{"formula": "RhNaGeO4", "sg": "Pmmn", "xc": "r²SCAN", "formation energy [eV/atom]": -1.57}
{"formula": "CoCdTe2", "sg": "Pmc21", "xc": "r2SCAN+rVV10", "volume [Å³/atom]": 30.0}
{"formula": "Rb5OCl3", "sg": "P4/mmm", "xc": "r²SCAN", "density [g/cm³]": 2.81, "energy above competing phases [meV/atom]": 63, "cohesive energy [eV/atom]": 2.95}
{"formula": "CrVB", "sg": "Cmcm", "xc": "r²SCAN", "magnetic moment [μB/atom]": 0.00}
{"formula": "Mo2K3O2Cl8", "sg": "Fmmm", "xc": "r2SCAN+U+rVV10", "formation energy [eV/atom]": -1.75}
{"formula": "Pd2MnHf", "sg": "Fm-3m", "xc": "r²SCAN", "volume [Å³/atom]": 16.6}
{"formula": "NaLiMn3As3", "sg": "R3m", "xc": "r²SCAN", "density [g/cm³]": 4.30, "cohesive energy [eV/atom]": 3.18, "states at Fermi level [per eV per atom]": 0.23}
{"formula": "InPb2SbO6", "sg": "R3", "xc": "an optimally tuned hybrid with spin-orbit coupling", "calculated band gap [eV]": 3.26}
{"formula": "RbCsO", "sg": "R-3m", "xc": "r2SCAN+rVV10", "volume [Å³/atom]": 29.0}
{"formula": "FeCoBO4", "sg": "Pnma", "xc": "r²SCAN", "volume [Å³/atom]": 9.1}
{"formula": "CoCaOS", "sg": "P63mc", "xc": "r²SCAN", "calculated band gap [eV]": 1.24}
{"formula": "Cs2Mn5O9", "sg": "P-3m1", "xc": "PBEsol", "calculated band gap [eV]": 0.15}
{"formula": "LiAgF4", "sg": "C2/m", "case": "gap: HSE06, wavelength: 589, thickness: 500", "xc": "r2SCAN with independent particles and HSE06's gap, at 589 nm", "refractive index at 589 nm, if that lies below the direct gap": 1.83, "birefringence at 589 nm, if that lies below the direct gap": 0.555}
{"formula": "Ta2Cs3Te6", "sg": "Cm", "xc": "r²SCAN", "calculated band gap [eV]": 0.00}
{"formula": "Sr6NiGaSn", "sg": "Immm", "xc": "PBE", "volume [Å³/atom]": 36.3}
{"formula": "CoCsS2", "sg": "Cmcm", "xc": "r²SCAN", "largest atomic moment [μB]": 2.16, "magnetisation [T]": 0.00, "lead of parallel spins over the best other order [meV per magnetic atom]": -338}
{"formula": "Y4Fe3O12", "sg": "C2", "xc": "r2SCAN+U", "volume [Å³/atom]": 12.0}
{"formula": "La2SnTe3", "sg": "P21/m", "xc": "HSE06", "calculated least direct gap [eV]": 0.18}
{"formula": "CaCO3", "sg": "P-1", "case": "spin-paired calculation", "xc": "r2SCAN+rVV10", "volume [Å³/atom]": 11.7, "measured": "CaCO3 (P-1): volume = 12.03 Å³/atom (295 K, diffraction)"}
{"formula": "CuMnSrP2", "sg": "P3m1", "xc": "r²SCAN", "largest atomic moment [μB]": 3.61, "magnetisation [T]": 0.00, "size of the spin polarisation at Fermi level [%]": 0.0, "lead of parallel spins over the best other order [meV per magnetic atom]": -15}
{"formula": "Ga3RuTm", "sg": "Pm-3m", "xc": "r²SCAN", "remark": "4f moments left out", "magnetic moment [μB/atom]": 0.00}
{"formula": "Sc4Tm3S8", "sg": "P4/mmm", "xc": "PBE", "bulk modulus [GPa]": 87}
{"formula": "AgLiNaSb", "sg": "F-43m", "xc": "HSE06", "magnetic moment [μB/atom]": 0.00}
{"formula": "PtK2SbAs", "sg": "P21", "xc": "r²SCAN", "formation energy [eV/atom]": -0.57}